DFT results

Task: estimate the SevenNet-l3i5 (machine-learned potential) result for Tl2Ba2CuO6 (I4/mmm).
Answer: V/N 17 Å3/atom
As measured, Tl2Ba2CuO6 (Cmce) has a volume of 15.87 Å³/atom (diffraction).

Q: What does BLYP give for ZnSO₄ (Pnma)?
A: The V/N is 12 Å3/atom.
Experimentally, ZnSO4 (Pnma) has a volume of 11.48 Å³/atom (diffraction).

Q: What does GW (G₀W₀@PBE) give for tetragonal ZrO₂?
A: The calculated minimum direct energy gap is 5.692 eV.
Experimentally, ZrO2 (tetragonal, P42/nmc) has a smallest direct gap of 5.87 eV (film, nanostructure, 5 nm layers in Al2O3 nanolaminate, Al2O3 absorption subtracted, optical transmission and reflection).

Q: What does r2SCAN+D3(BJ) give for CuTe (Fm3̄m)?
A: The crystal density is 7.982 g/cm3, the avg. NN distance rNN is 2.709 Å, the unit-cell parameter a is 5.418 Å and the minimum Cu–neighbor distance d_min is 2.709 Å.
Experimentally, CuTe (vulcanite, Pmmn) has a density of 7.1 g/cm³ (calculated from X-ray cell).